huntite-type GdGa₃(BO₃)₄ by DFT-r2SCAN → net spin moment 0.35 μ_B/atom
CaMg₁₄Co (P-6m2, #187) by DFT-r2SCAN → net spin moment 0.10 μ_B/atom
Ac₂MgRuO₆ (Fm-3m, #225) by DFT-r2SCAN → net spin moment 0.20 μ_B/atom
Y₃Mn₂Sb₃O₁₄ (R-3m, #166) by r2SCAN+U → net spin moment 0.00 μ_B/atom
Rb2KPa3S8 (R3m) by r2SCAN+rVV10 → net spin moment 0.14 μ_B/atom
UTe₂Br (C2/m, #12) by r2SCAN+rVV10 → net spin moment 0.00 μ_B/atom
Li₆Mn₅SbO₁₂ (C2, #5) by r2SCAN+U → net spin moment 0.00 μ_B/atom
K₄CuMg₃F₁₂ (Im-3m, #229) by DFT-r2SCAN → net spin moment 0.05 μ_B/atom
La₆CrSn₂S₁₄ (P1, #1) by DFT-r2SCAN → net spin moment 0.00 μ_B/atom
Sr₂InTcO₆ (P2₁/c, #14) by DFT-r2SCAN → net spin moment 0.20 μ_B/atom
Ni4PdCu7 (P-1) by DFT-r2SCAN → net spin moment 0.00 μ_B/atom
Li₂AgF₆ (P4₂/mnm, #136) by DFT-r2SCAN → net spin moment 0.00 μ_B/atom
Li₂PbPuBr₈ (P-1, #2) by r2SCAN+U → net spin moment 0.33 μ_B/atom
Sr₆BiSe₄ (Cmcm, #63) by r2SCAN+rVV10 → net spin moment 0.09 μ_B/atom
NiPt₆Zn₅ (Immm, #71) by DFT-r2SCAN → net spin moment 0.00 μ_B/atom
Fe₂RuSi (Pmmm, #47) by DFT-r2SCAN → net spin moment 0.00 μ_B/atom [measured: Fe2RuSi (Fm-3m): saturation moment per atom = 1.218 μB (saturation magnetization at 5 K)]
Ba₂AlNpS₆ (Fm-3m, #225) by DFT-r2SCAN → net spin moment 0.20 μ_B/atom
Ti₆CuGa₂ (P-62m, #189) by DFT-r2SCAN → net spin moment 0.00 μ_B/atom
Fr₂CuBrCl₃ (I4mm, #107) by r2SCAN+rVV10 → net spin moment 0.14 μ_B/atom
YTiGa (P4/nmm, #129) by DFT-r2SCAN → net spin moment 0.72 μ_B/atom
BiAm₃Ru₄O₁₄ (R-3m, #166) by DFT-r2SCAN → net spin moment 0.64 μ_B/atom
La₃NiPt₈ (Cm, #8) by DFT-r2SCAN → net spin moment 0.00 μ_B/atom
Gd₁₀Si₈O₃ (P6/mmm, #191) by DFT-r2SCAN → net spin moment 2.80 μ_B/atom
K₄Y₃MnTe₈ (R-3m, #166) by r2SCAN+rVV10 → net spin moment 0.25 μ_B/atom